PET-OMat-S+D3(BJ) (machine-learned potential) predicts that C4H5BrN2O (space group P-1) (at 1 GPa) has a volume per atom of 10.1 A^3/atom. In experiments on C4H5BrN2O (P-1) at ambient pressure, the volume is 11.53 Å³/atom (293 K, diffraction).